Ca3BN3 in P4/mmm, +2.25% [100] uniaxial strain, lateral dimensions fixed; GGA-PBEsol; average nearest-neighbour interatomic distance 1.900 Å; min. N–1NN distance 1.355 Å; maximum first-shell bond length around nitrogen 2.521 Å
LiMgPtSn in F-43m; GGA-PBEsol; DOS within ~0.2 eV of EF 0.269 states/eV per atom; Fermi velocity averaged over the Fermi surface 9.789 10⁵ m/s
GaAlO3 in R3c, +1.6% biaxial strain in the (0001) plane; GGA-PBE; unit-cell edge length a 5.016 Å; c-axis lattice parameter 13.22 Å; density ρ 5.006 g/cc; average nearest-neighbour interatomic distance 1.919 Å; min. Ga–1NN distance 1.955 Å; maximum first-shell bond length around gallium 2.134 Å
Mg2Pb4S5Se in P3m1; GGA-PBE; direction-averaged hole mass mh (harmonic mean) 1.236 m_0
NbAgS3 in R3c, +2.4% uniaxial strain parallel to [1-100]; GGA-PBEsol; cell volume per atom 19.7 Å^3/atom
rock-salt LiCl in Fm-3m, +1% biaxial strain in the (001) plane; r²SCAN+D3(BJ); cell volume per atom 16.2 Å^3/atom [observed: unstrained LiCl (Fm-3m): volume 17.00 Å³/atom (diffraction)]
TiHf3O8 in Cmmm; GGA-PBEsol; effective mass of electrons 1.30 m_0
Al9NbTa2 in Fmmm, +1.6% uniaxial strain parallel to [001]; GGA-PBEsol; cell volume per atom 16.0 Å^3/atom
SnTiS4, 2D sheet, at the lattice parameters of ZrSnS4; rev-vdW-DF2; valence band maximum below the vacuum level 6.68 eV
AlNbO4 (aluminum orthoniobate) in P-4m2; GGA-PBE (remark: doubtful); effective mass of electrons 0.71 m_0
Ti3HfO8 in Cmmm, under biaxial strain of +1.5% in the (010) plane, other dimensions fixed; GGA-PBEsol; direction-averaged hole mass mh (harmonic mean) 2.498 m_0; avg. in-plane stress (+ = tension) 8.989 GPa
Cr2Ca5Sb6 in Pbam; GGA-PBE; calculated k-mesh bandgap (can be wider than the actual bandgap, values under 0.1 eV given as 0) 0.00 eV
In2GaAlO6 in P-6m2; GGA-PBE; unit-cell edge length a 3.329 Å; c-axis lattice parameter 12.12 Å; density ρ 6.028 g/cc; average nearest-neighbour interatomic distance 1.985 Å; min. Al–1NN distance 1.888 Å; maximum first-shell bond length around aluminum 1.922 Å
InS (indium(II) sulfide) in P63/mmc; MACE-MPA-0+D3(BJ) (machine-learned potential); wavenumber of the lowest-lying optical phonon at the Brillouin zone centre (negative if imaginary) 27.04 cm⁻¹
RhAl (rhodium aluminide) in P-6m2; PET-OMat-S (machine-learned potential); cell volume per atom 14.2 Å^3/atom
Co6Ge2Si in P-6; r²SCAN; DOS within ~0.2 eV of EF 0.767 states/eV per atom; spin polarization near EF -62.03 %; max. atomic spin moment ms 1.350 μ_B
ZnCuS2 in P3m1, +3% (0001) biaxial strain; GGA-PBEsol; strain perpendicular to the (0001) plane -2.062 %
In5P4As in I-4m2; GGA-PBE; formation energy per atom -0.23 eV atom⁻¹
HfPtSe4 in P2/m, -2.4% biaxial strain in the (100) plane; PBE+D3(BJ); energy relative to the unstrained structure 9.436 meV/atom; avg. in-plane stress (+ = tension) -2.699 GPa
Al2ScInO6 in P21/c, -0.5% (001) biaxial strain; GGA-PBE; energy relative to the unstrained structure 0.429 meV/atom; avg. in-plane stress (+ = tension) -1.271 GPa
Ni3Pd2PtSi3 in Amm2, -0.8% (010) biaxial strain; PET-OMAD-S (machine-learned potential); energy relative to the unstrained structure 1.092 meV/atom; avg. in-plane stress (+ = tension) -1.846 GPa
Ce (elemental cerium) in Im-3m; GGA-PBEsol; cell volume per atom 24.5 Å^3/atom [observed: Ce (Fm-3m): volume 34.37 Å³/atom (diffraction)]
Ti2NbZrSi4 in Pmmm; GGA-PBEsol; unit-cell edge length a 3.635 Å; lattice parameter b 4.433 Å; c-axis lattice parameter 7.612 Å; density ρ 5.310 g/cc; average nearest-neighbour interatomic distance 2.614 Å
ZrTaVSi6 in P2; PET-MAD-S 1.6 (machine-learned potential); cell volume per atom 14.4 Å^3/atom
CuScO2 (copper scandium oxide) in P63/mmc, at the lattice parameters of CuGaO2; GGA-PBEsol (remark: without LO-TO splitting); highest phonon wavenumber at q = 0 (without LO–TO splitting) 831 cm⁻¹
InTlNP in R3m; GGA-PBEsol; wavenumber of the lowest-lying optical phonon at the Brillouin zone centre (negative if imaginary) 41.12 cm⁻¹
Fe6GeAs in R-3m; GGA-PBEsol; magnetic moment 1.23 μB per atom
InAl5N6 in P31m, +3% (0001) biaxial strain; PET-OMAD-S (machine-learned potential); cell volume per atom 11.6 Å^3/atom
Ni2BaSb2O8 in R3; revPBE; max. atomic spin moment ms 1.519 μ_B
AsI3 (arsenous iodide) in R-3; GW (G0W0 from PBE); calculated energy gap 3.02 eV [observed: band gap 2.54 eV (single crystal, linear extrapolation to 0 K)]
W2Nb2SSe7 in P3m1, under 2 GPa; GFN1-xTB (tight binding); cell volume per atom 17.4 Å^3/atom
Ba2YNbO6 (barium yttrium niobate) in Fm-3m, +1% (111) biaxial strain; GGA-PBEsol; energy relative to the unstrained structure 2.091 meV/atom; avg. in-plane stress (+ = tension) 2.446 GPa